Calculated properties

formula  space group  case  method  remark  result  measured
cubic Mn2RuSn  F-43m  -  SCAN  -  density of states within about 0.2 eV of the Fermi level 0.377 states/eV per atom; mean Fermi velocity 4.150 10⁵ m/s; spin polarisation near the Fermi level 37.06 %; largest spin moment on one atom 3.922 μB  -
BaSrCu3O5  Amm2  -  PBEsol+DMFT  -  largest lasting moment of a d shell in the paramagnet 0.381 μB; largest instantaneous moment of a d shell 0.913 μB; mass enhancement of the quasiparticles 3.197  -
Mg3Cd2  C2/m  -  rev-vdW-DF2  -  density of states within about 0.4 eV of the Fermi level 0.338 states/eV per atom  -
La2Ti2O7  C2/m  -  HSE06  doubtful  hole mass (harmonic mean over directions) 1.498 m_e  -
SiSe2  I-42d  -  RPA@r2SCAN  -  formation energy -0.51 eV/atom  SiSe2 (phase not stated): formation enthalpy -177.6 kJ/mol (single crystal, 298.15 K, fluorine combustion calorimetry)
SrRh2P2  P3221  -  HSE06  -  theoretical band gap 0.45 eV  -
SnSeS  P2/m  -  r2SCAN+D3(BJ)  -  mean distance from the Sn site to its 6 nearest neighbours 2.641 Å  -
Cd4ZnTe5  R3m  -  Stillinger-Weber (force field)  -  elastic constant C44 17.21 GPa; Poisson's ratio (Hill average) 0.307; longitudinal speed of sound in a polycrystal 3.502 km/s; transverse speed of sound in a polycrystal 1.847 km/s; elastic Debye temperature 192.2 K  -
Hg7Se6Te  R3m  at 0.5 GPa  PBEsol  -  volume 29.3 Å³/atom  -
In5GaP5As  P3m1  +2% biaxial strain in the (11-20) plane, other dimensions held  PBEsol0  -  theoretical smallest direct gap 1.237 eV  -
W3V2C5  P-6m2  -  r2SCAN  -  formation energy -0.22 eV/atom  -
Ru3As7P5  P1  -  CAM-B3LYP  -  theoretical band gap 4.20 eV  -
Ba2Cu3AgO4  C2/m  -1% uniaxial strain along [010]  DD-RSH-CAM+SOC  -  theoretical smallest direct gap 3.706 eV  -
Co6SiGe2  P-62m  -  optB88-vdW  -  formation energy -0.14 eV/atom  -
Cd2PCl2  C2/m  -  LDA  -  volume 22.8 Å³/atom  Cd2PCl2 (P21/c): volume 23.90 Å³/atom (diffraction)
Mo2AlC  R-3m  on the lattice of Ti2AlC  r2SCAN  without LO-TO splitting  highest zone-center phonon frequency 601 cm-1  -
SiGe  P-6m2  -  PBEsol  -  volume 21.2 Å³/atom  -
Nb5W  C2/m  -  PBEsol  -  lowest optical phonon at the zone centre (negative if imaginary) 117.1 cm⁻¹  -
BaLaGa4  P6/mmm  -  r2SCAN+D4  -  theoretical band gap 0.00 eV  -
YScAuAg  P4mm  -  HISS+SOC  -  density of states within about 0.2 eV of the Fermi level 0.542 states/eV per atom; mean Fermi velocity 5.629 10⁵ m/s  -
Ba2PtAu  Amm2  on the lattice of Ca2PtAu  r2SCAN  -  density of states within about 0.2 eV of the Fermi level 0.484 states/eV per atom; mean Fermi velocity 6.011 10⁵ m/s  -
KSr2O6I  R-3  +1.5% biaxial strain in the (11-20) plane  LDA  doubtful: the cells may differ in a second way, such as a distortion that only some of them made, so their differences needn't come from the stated change  energy relative to the unstrained cell -1.426 meV/atom; mean in-plane stress, positive in tension 0.873 GPa  -
SnI2  C2/m  -  LDA  -  theoretical band gap 1.19 eV  optical gap 2.57 eV (the direct exciton band, at 13 K, by polarised reflectivity, on a single crystal)
beta-Al2TiO5  Cmcm  -  SevenNet-l3i5 (machine-learned potential)  -  formation energy -3.02 eV/atom  formation enthalpy -629.9 kcal/mol (298 K)
Cu2ZnSiS2Se2  Fmm2  -3% biaxial strain in the (001) plane  PBEsol  without LO-TO splitting  highest zone-center phonon frequency 473 cm-1  -
TaInSeCl4  C2  -  HSE06  -  theoretical band gap 2.34 eV  -
Ru7Rh  P-6m2  -  r2SCAN  -  volume 13.5 Å³/atom  -
GeSi5  Imm2  -  r2SCAN  -  lowest optical phonon at the zone centre (negative if imaginary) 127.4 cm⁻¹; mean lattice thermal conductivity at 300 K 63.98 W/(m K); mean lattice thermal conductivity at 300 K with a single isotope of each element 70.89 W/(m K)  -
RbAgAsCl6  C2  -  PBEsol  -  shear modulus (Hill average) 4.02 GPa; Young's modulus (Hill average) 10.87 GPa; Poisson's ratio (Hill average) 0.351; longitudinal speed of sound in a polycrystal 2.453 km/s; transverse speed of sound in a polycrystal 1.175 km/s; elastic Debye temperature 125.9 K  -
NiPd2Zn  Fm-3m  on the lattice of NiAu2Zn  optB88-vdW  -  density of states within about 0.2 eV of the Fermi level 1.218 states/eV per atom; mean Fermi velocity 1.703 10⁵ m/s; spin polarisation near the Fermi level -73.76 %; largest spin moment on one atom 0.587 μB  -
HgTlInSnI4  Cm  -  OFR2  -  formation energy -0.61 eV/atom  -
Cu2Sc2SeSTe2  C2  -  MACE-MPA-0+D3(BJ) (machine-learned potential)  -  bulk modulus 62 GPa  -